DFT results

According to r2SCAN, cubic AuCeIn [F$\bar{4}$3m, cubic] has a mean atomic volume of 27.4 Å^3/atom. As measured, AuCeIn (P-62m) has a volume of 24.27 Å³/atom (diffraction). According to r2SCAN, pyrochlore Bi$_2$Ir$_2$O$_7$ has a mean atomic volume of 12.5 Å^3/atom. According to r2SCAN+rVV10, monoclinic InS$_2$Tl [C2/c, monoclinic] has a mean atomic volume of 27.0 Å^3/atom. Measurements on InS2Tl (P63/mmc) find a volume of 23.63 Å³/atom (diffraction). According to r2SCAN, cubic CSnTi$_3$ [Pm$\bar{3}$m, cubic] has a mean atomic volume of 15.1 Å^3/atom. At the HSE06 level, rhombohedral BiGaO$_3$ [R3c, rhombohedral] shows a mean atomic volume of 12.2 Å^3/atom. At the r2SCAN level, tetragonal RuTa$_2$W [P4/mmm, tetragonal] shows a mean atomic volume of 16.3 Å^3/atom. According to r2SCAN, tetragonal Ac$_2$In$_4$RhTl$_4$ [P4/mmm, tetragonal] has a mean atomic volume of 27.6 Å^3/atom. At the r2SCAN+rVV10 level, rhombohedral GaGeS [R$\bar{3}$m, rhombohedral] shows a mean atomic volume of 22.1 Å^3/atom. According to r2SCAN+rVV10, cubic BaCuP [P2$_1$3, cubic] has a mean atomic volume of 22.6 Å^3/atom. At the r2SCAN+rVV10 level, tetragonal Br$_2$CaI$_4$In$_4$ [P4/mnc, tetragonal] shows a mean atomic volume of 34.7 Å^3/atom. At the r2SCAN+rVV10 level, rhombohedral CaS$_2$Sn [R$\bar{3}$m, rhombohedral] shows a mean atomic volume of 23.9 Å^3/atom. At the r2SCAN+D4 level, Hg2SCN [P-1] shows a mean atomic volume of 21.8 Å^3/atom. According to r2SCAN, hexagonal Au$_3$Bi$_2$Pb [P$\bar{6}$m2, hexagonal] has a mean atomic volume of 26.3 Å^3/atom. According to r2SCAN, orthorhombic MgO$_8$Ti$_2$Zn$_3$ [P222$_1$, orthorhombic] has a mean atomic volume of 10.7 Å^3/atom. At the r2SCAN+rVV10 level, cubic BiLiPd [F$\bar{4}$3m, cubic] shows a mean atomic volume of 20.8 Å^3/atom. According to r2SCAN, tetragonal Si$_2$Tc$_2$Th [I4/mmm, tetragonal] has a mean atomic volume of 17.8 Å^3/atom. According to r2SCAN, tetragonal DyNaPb$_2$ [P4/mmm, tetragonal] has a mean atomic volume of 28.1 Å^3/atom. At the r2SCAN level, La2MgSi2Te2 [P3m1] shows a mean atomic volume of 28.5 Å^3/atom. According to r2SCAN+rVV10, tetragonal Cl$_4$K$_2$Mg [I4/mmm, tetragonal] has a mean atomic volume of 26.5 Å^3/atom. According to r2SCAN+rVV10, Na3MoO3F3 [R3] has a mean atomic volume of 12.9 Å^3/atom. Experiment gives it a volume of 13.31 Å³/atom (diffraction). According to r2SCAN, monoclinic P$_3$Sr [C2/m, monoclinic] has a mean atomic volume of 22.3 Å^3/atom. According to r2SCAN, trigonal N$_3$Sc$_2$Ti [P$\bar{3}$m1, trigonal] has a mean atomic volume of 10.6 Å^3/atom. According to vdW-DF-cx, orthorhombic BiFS [Pmn2$_1$, orthorhombic] has a mean atomic volume of 17.8 Å^3/atom. At the r2SCAN level, RhCuBe2 [Fm-3m] shows a mean atomic volume of 10.0 Å^3/atom.